Calculated properties

Q: What does GW (G0W0 from HSE06) give for ordered In$_{0.5}$Al$_{0.5}$P$_{0.5}$As$_{0.5}$ (Pmm2)?
A: The theoretical lowest direct bandgap is 1.896 eV.

Task: estimate the r2SCAN+rVV10 result for chalcopyrite ZnGeAs2 (I-42d).
Answer: theoretical lowest direct bandgap 0.669 eV
In experiments on it, the band gap is 1.16 eV (thermal gap, extrapolated to 0 K, conductivity).

Q: What does HSE06 hybrid DFT give for ordered Mg$_{0.5}$Cd$_{0.5}$Te (R3m)?
A: The theoretical lowest direct bandgap is 2.162 eV.

Task: estimate the optB86b-vdW result for AlGe$_{2}$Sb (I$\bar{4}$2d) (-0.8% biaxial strain in the (001) plane) (remark: doubtful: the gap is so narrow that the bands may be crossed or inverted).
Answer: theoretical lowest direct bandgap 0.101 eV

Task: estimate the DFT (PBEsol) result for BaAg$_{2}$TiF$_{8}$ (P2/m) (-1.5% biaxial strain in the (100) plane).
Answer: theoretical lowest direct bandgap 1.857 eV

Task: estimate the WC result for rock-salt SrO (Fm-3m) (+2.4% shear strain between [001] and [110]).
Answer: theoretical lowest direct bandgap 3.233 eV
Experiment gives SrO (Fm-3m) a smallest direct gap of 5.79 eV (at X, at an unstated temperature, by optical measurements, on a single crystal).

Task: estimate the DSH result for ScAl$_{2}$N$_{3}$ (Imm2).
Answer: theoretical lowest direct bandgap 4.483 eV

Q: What does DD-PBE0 give for Na3LiH4Te4 (P1)?
A: The theoretical lowest direct bandgap is 4.365 eV.

Task: estimate the DD-PBE0 result for InGa$_{2}$P$_{3}$ (P3m1) (-0.8% biaxial strain in the (0001) plane).
Answer: theoretical lowest direct bandgap 1.554 eV

Task: estimate the HSE06 hybrid DFT result for ordered Cd$_{0.2}$Hg$_{0.8}$S$_{0.2}$Se$_{0.8}$ (Imm2).
Answer: theoretical lowest direct bandgap 0.251 eV

Task: estimate the AM05 result for ordered AlP$_{0.75}$Sb$_{0.25}$ (Amm2) (-1% uniaxial strain along [100]).
Answer: theoretical lowest direct bandgap 0.393 eV

Q: What does DFT (PBEsol) give for rutile germania (P4$_{2}$/mnm) (+1.6% uniaxial strain along [001])?
A: The theoretical lowest direct bandgap is 1.407 eV.
As measured, unstrained GeO2 (rutile, P42/mnm) has a band gap of 4.68 eV (10 K, optical absorption).

Task: estimate the HSE06 hybrid DFT result for CsScSe2 (P-3m1).
Answer: theoretical lowest direct bandgap 2.495 eV

Task: estimate the RS-DDH result for BaSrCa$_{2}$As$_{2}$O (I4mm).
Answer: theoretical lowest direct bandgap 1.556 eV

Q: What does HSE06 hybrid DFT give for ordered MgS$_{0.5}$Se$_{0.25}$Te$_{0.25}$ (R3m)?
A: The theoretical lowest direct bandgap is 2.242 eV and the hole effective mass (harmonic mean over directions) is 0.470 m_0.

Q: What does DD-RSH-CAM give for In3AlP3As (Amm2)?
A: The theoretical lowest direct bandgap is 1.705 eV.